DFT results

Crystal & Space group & System & Theory & Remark & Result & lab value \\
\hline
TeAsI & P21/m & biaxial ε_∥ = -1.2%, (100) plane & HSE06+D3 & - & unit cell dimension a 7.130 Å; b 3.983 Å; c 6.961 Å; mass per unit volume 5.539 g/cc; average nearest-neighbor distance ⟨d_NN⟩ 2.800 Å; shortest As nearest-neighbour distance 2.684 Å & - \\
body-centered tetragonal NbO2 & I41/a & biaxial ε_∥ = -1%, (001) plane & vdW-DF3-opt1 & - & mean atomic volume 11.6 Å3/atom & unstrained NbO2 (I41/a): volume 11.71 Å³/atom (diffraction) \\
La6SbBi5 & C2/m & uniaxial [100] strain of -0.75% & vdW-DF & - & density of states within about 0.4 eV of the Fermi energy 0.193 states/eV per atom & - \\
RuTi2PbO6 & Fm-3m & at 8 GPa & rev-vdW-DF2+SOC & doubtful: a missing or small moment may come from starting with too little spin, or none & density of states within about 0.2 eV of the Fermi energy 0.555 states/eV per atom; largest local magnetic moment (spin contribution) 0.001 Bohr magnetons & - \\
Mg2AsN3 & Cmc21 & +3.38% shear strain between [100] and [001] & r2SCAN meta-GGA & - & calculated bandgap 3.25 eV & - \\
Al6W2Ta3 & Cmmm & - & PET-OMAD-S (machine-learned potential) & - & mean atomic volume 15.7 Å3/atom & - \\
TaSnTiSe6 & P3m1 & - & r2SCAN meta-GGA & doubtful: it includes the strain energy of another functional's geometry & E_f -0.84 eV per atom & - \\
Sn3Co2 & P-3m1 & - & HSE06 hybrid DFT & - & calculated bandgap 0.00 eV & - \\
Hg2Cd3S3Te2 & I-4m2 & - & DFT (PBEsol) & - & E_f -0.35 eV per atom & - \\
Cu6CaAs2 & P4/mmm & - & optB88-vdW & doubtful: it includes the strain energy of another functional's geometry & E_f -0.22 eV per atom & - \\
HfTe2 & P63mc & biaxial ε_∥ = +1.6%, (0001) plane & HSE12 & - & calculated minimum direct energy gap 1.339 eV & - \\
SrCaSnPbTe4 & P2/m & +1% uniaxial strain along [010] & r2SCAN meta-GGA & - & electron band mass 0.22 m₀ & - \\
IrCr5 & P4/mmm & at 8 GPa & r2SCAN meta-GGA & doubtful & density of states within about 0.2 eV of the Fermi energy 0.542 states/eV per atom; spin polarization near E_F 55.58 %; largest local magnetic moment (spin contribution) 1.878 Bohr magnetons & - \\
CrMnF6 & R-3 & at the lattice parameters of CdCrF6 & HSE06 hybrid DFT & - & net spin moment 0.88 μB/atom & - \\
Sr3Pb5O8 & I4mm & - & TASK & doubtful & direction-averaged hole mass m_h (harmonic mean) 1.989 m₀ & - \\
CrW3C2N2 & P-6m2 & - & revTPSS & - & E_f -0.25 eV per atom & - \\